Computed values

crystal; symmetry; case; functional; volume [Å³/atom]; measured
PbFCl-type BaFCl; -; -; PET-MAD-S 1.6+D3(BJ) (machine-learned potential); 23.1; volume 23.56 Å³/atom (diffraction)
monoclinic GaNiSr₂F₉; P2₁, #4; -; PBE+U; 14.0; -
monoclinic GaInO₃; Cm, #8; -; PBEsol; 12.1; GaInO3 (P63/mmc): volume 11.42 Å³/atom (diffraction)
MnCo7; Cmm2; +3% uniaxial strain along [100]; MEAM (force field); 11.2; -
rhombohedral NiCo₃Si₈; R-3m, #166; ε_biax = -2% in the (0001) plane; LDA; 12.0; -
trigonal Ga₂CO; P3m1, #156; under 2.5 GPa; PBE; 12.6; -
alpha-Bi; -; under 4.5 GPa; PW91; 33.3; Bi (R-3m) at ambient pressure: volume 35.38 Å³/atom (diffraction)
rhombohedral ordered Sn₀.₅Ge₀.₅P; R3m, #160; -; optB86b-vdW; 27.2; -